caesium hexachlorogermanate (space group Fm-3m, cubic) by r²SCAN+D3(BJ)-ATM => volume 29.8 Å³ per atom [experiment: volume 29.56 Å³/atom (diffraction)]
Os2CaAs2 (space group I4/mmm, tetragonal) by PET-OMat-S (machine-learned potential) => bulk modulus 81 GPa
L12 CuAu3, [110]–[001] shear strain: +3.6% by DFT (PBEsol) => lowest optical phonon at the zone centre (negative if imaginary) 80.78 cm⁻¹
Al3In3P5As (space group Cm, monoclinic) by PET-OMat-S (machine-learned potential) => formation energy -0.40 eV per atom
Sc3Se2O2 (space group C2/m, monoclinic) by DFT (r2SCAN) => formation energy -2.58 eV per atom
Hg3Mg3S4Te2 (space group P3m1, trigonal) by HISS => computed band gap 0.87 eV
CaAgKSeS (space group P-1, triclinic) by DD-r²SCANH => computed band gap 4.29 eV
ZnTi2Sb3 (space group P-4m2, tetragonal) by DFT (r2SCAN) => lattice constant a 3.827 Å, lattice constant c 8.274 Å, density 7.215 g/cm³, mean distance to the nearest neighbour 2.806 Å
Rh3Pt (space group P4/mmm, tetragonal) by DFT-LDA => density of states within about 0.2 eV of the Fermi level 1.379 states/eV per atom, mean Fermi velocity 4.050 10⁵ m/s
B2CSe (space group I-42d, tetragonal) by DFT (PBEsol) (remark: doubtful) => static dielectric constant 10.3
Mg2GeO4 (space group Fd-3m) by DFT (r2SCAN) => lowest optical phonon at the zone centre (negative if imaginary) 212.4 cm⁻¹
PbCO2Cl (space group C2/m, monoclinic), -1% biaxial strain parallel to (010) by DFT (PBEsol) (remark: without LO-TO splitting) => highest zone-center phonon frequency 1626 cm⁻¹
SnVSSe3 (space group Cm, monoclinic) by MN15-L => net magnetic moment 0.17 μB per atom
Pb4GeSn3 (space group Amm2, orthorhombic), -1.6% biaxial strain parallel to (010) by DFT-LDA => volume 34.9 Å³ per atom
Ga3AlCo6Sr2 (space group P-6m2, hexagonal) by SevenNet-0 (machine-learned potential) => volume 16.0 Å³ per atom
zinc monosulfide (space group P3m1, trigonal), under biaxial strain of +2.4% in the (0001) plane, other dimensions fixed by DFT (r2SCAN) => energy relative to the unstrained cell 12.59 meV/atom, mean in-plane stress, positive in tension 4.071 GPa